Calculations on GeSi2 (Cm) (-1% uniaxial strain along [100]) with GFN1-xTB (tight binding) yield a strain energy of 0.705 meV/atom and a uniaxial stress (tension positive) of -1.016 GPa. Calculations on Co2PtSi6 (I4/mmm) with PBE yield a density ρ of 6.394 g/cm^3, a mean nearest-neighbour distance of 2.337 Å, a unit cell dimension a of 3.816 Å, a lattice constant c of 17.17 Å and a Pt-site bond length averaged over the 8 nearest neighbours of 2.514 Å. Calculations on monoclinic LaAs₃O₈ (Cm) with HSE06@PBE yield a calculated smallest direct gap of 4.092 eV. With PBE, we obtain for GaAlBi2 (R3m) (on the lattice of GaAlSb2) a mean nearest-neighbour distance of 2.694 Å and a Bi-site bond length averaged over the 4 nearest neighbours of 2.695 Å. Calculations on Sr2TiPbO6 (P4/mmm) with SevenNet-0 (machine-learned potential) yield a bulk modulus B of 130 GPa. Calculations on D022 TiAl3 (I4/mmm) with PBEsol yield an atomic volume of 15.6 Å^3/atom. Calculations on rhombohedral MnFeO₃ (R3c) with PET-OMat-S (machine-learned potential) (remark: without LO-TO splitting) yield a top zone-centre optical mode of 567 cm-1. With PBE+U, we obtain for cubic K₂TlCrF₆ (Fm3̄m) a unit cell dimension a of 9.125 Å. Calculations on Nb5N6 (P63/mcm) (+2.4% uniaxial strain along [11-20]) with PBEsol (remark: doubtful) yield an electronic DOS in a window of about ±0.4 eV centered on the Fermi energy of 0.287 states/eV per atom. Calculations on LiCu2P2 (I4/mmm) (+1.2% uniaxial strain along [001]) with PBE (remark: doubtful) yield an average Poisson strain of -0.486 %. With PBE, we obtain for sinoite (Si₂N₂O) ([001] axis strained uniaxially by +1%) a longest O bond length in the first coordination shell of 1.639 Å and an average Poisson strain of -0.119 %. Calculations on tetragonal CaMnBi₂ (I4̄m2) ([100] axis strained uniaxially by +4.5%) with PBE (remark: doubtful) yield an electronic DOS in a window of about ±0.2 eV centered on the Fermi energy of 0.258 states/eV per atom. Calculations on InGaN2 (P3m1) (+1.5% uniaxial strain along [1-100]) with revPBE+D3(BJ) yield a hole effective mass (harmonic mean over directions) of 0.166 m_e, a strain energy of 1.426 meV/atom and a uniaxial stress (tension positive) of 2.811 GPa. In experiments on ScRu (Pm-3m) at ambient pressure, the volume is 16.43 Å³/atom (diffraction). Calculations on B2 ScRu (external pressure of 8 GPa) with PBE yield an atomic volume of 15.7 Å^3/atom. With PW91, we obtain for monoclinic PtCo₂Pd₅ (Pm) a calculated VBM–CBM gap of 0.00 eV. Experiment gives TiO2 (P42/mnm) a Poisson's ratio of 0.28 (296 K, purity 99.6%, sample density 4.01 g/cm3) and a longitudinal speed of sound of 9.26 km/s (Voigt-Reuss-Hill average of measured elastic constants). Experiment gives TiO2 (phase not stated) a transverse speed of sound of 5.13 km/s (298 K). Experiment gives TiO2 (rutile, P42/mnm) a shear modulus of 108.1 GPa and a Young's modulus of 282 GPa (polycrystal, 298 K). With PBEsol, we obtain for baddeleyite-type TiO₂ (P2₁/c) a shear modulus (VRH average) of 102.2 GPa, a polycrystalline Young's modulus (Hill) of 261.4 GPa, a ν_H of 0.279, a longitudinal wave velocity of the polycrystalline aggregate of 8.477 km/s and a v_t (polycrystal) of 4.697 km/s. With PET-OMAD-S (machine-learned potential), we obtain for cubic Pt₃Hg (Pm3̄m) an atomic volume of 16.0 Å^3/atom. With PET-OMAD-S (machine-learned potential), we obtain for cubic LaH₂ (+1.5% [001] uniaxial strain, lateral dimensions fixed) a lowest ω_opt(Γ) (< 0 if imaginary) of 589.1 cm-1. Experiment gives Bi2Se3 (R-3m) a highest zone-centre phonon of 174.5 cm⁻¹ (single crystal, Raman scattering). Calculations on rhombohedral Bi₂Se₃ with LDA (remark: without LO-TO splitting) yield a top zone-centre optical mode of 180 cm-1. Calculations on monoclinic TiVO₄ (Pc) with PBEsol yield a magnetic moment of 0.17 μB/atom. With r2SCAN, we obtain for HfZrSe4 (Cmmm) a calculated VBM–CBM gap of 0.16 eV. As measured, unstrained GeO2 (P42/mnm) has an electronic permittivity of 4.1 (in the basal plane). As measured, unstrained GeO2 (hexagonal, P3121) has a size of the birefringence of 0.04. As measured, unstrained GeO2 (phase not stated) has a refractive index of 2.016 (at 589 nm, cation coordination 6, mean if anisotropic). Calculations on hexagonal GeO₂ (P6₂22) (lattice parameters set to TiO₂ values) with r²SCAN+D3(BJ) yield a lowest ω_opt(Γ) (< 0 if imaginary) of 101.0 cm-1, an average ε_∞ of 2.808, a static refractive index n(0) averaged over directions of 1.676 and a signed birefringence (n_ε − n_ω) of 0.018. Calculations on cubic Co₃Fe (Pm3̄m) with SevenNet-0 (machine-learned potential) yield an atomic volume of 11.2 Å^3/atom. With GW (G0W0@PBE), we obtain for CuAu-ordered GaAlN2 (P-4m2) (-1% biaxial strain in the (001) plane) a calculated smallest direct gap of 4.160 eV.